Calculated properties

ordered W0.75Mo0.25S2 (P-6m2)
functional: DFT-PBE
remark: doubtful: it includes the strain energy of another functional's geometry
formation energy: -0.86 eV per atom

Cr1 Ge1 Mg2 O5 (P4/nmm)
functional: PBE+U
formation energy: -2.40 eV per atom

W4S5Se3 (Cm), Cm order with 55% unlike pairs
functional: DFT (LDA)
remark: doubtful: it includes the strain energy of another functional's geometry
formation energy: -0.87 eV per atom

Cd1 Mn5 S6 (C2/m)
functional: DFT-PBE
remark: not the ground state; doubtful
formation energy: -0.41 eV per atom

O6 Ti1 Zr2 (I4/mmm)
functional: revPBE
remark: doubtful: it includes the strain energy of another functional's geometry
formation energy: -3.11 eV per atom

Co1 N3 Th2 (Immm)
functional: MACE-MPA-0 (machine-learned potential)
formation energy: -1.32 eV per atom

As1 Ga5 N2 P2 (Cm)
functional: DFT-PBE
formation energy: -0.25 eV per atom

Cu1 Se1 (P63mc)
functional: PET-MAD-S 1.6 (machine-learned potential)
formation energy: -0.18 eV per atom
experimental value: Cu1 Se1 (P63/mmc): formation enthalpy = -33.5 kJ/mol (powder, 298.15 K, EMF)

K1 Li1 O6 Ta2 (Cmmm)
functional: DFT-PBEsol
remark: doubtful: it includes the strain energy of another functional's geometry
formation energy: -2.85 eV per atom

Mo3 Ru4 Ti1 (Cmmm)
functional: DFT-PBE
formation energy: -0.15 eV per atom

Al1 O6 Sc3 (R3)
functional: DFT-PBE
formation energy: -3.36 eV per atom

ordered CuGa0.5Al1.5 (Pmmm)
functional: DFT-PBEsol
remark: doubtful: it includes the strain energy of another functional's geometry
formation energy: -0.01 eV per atom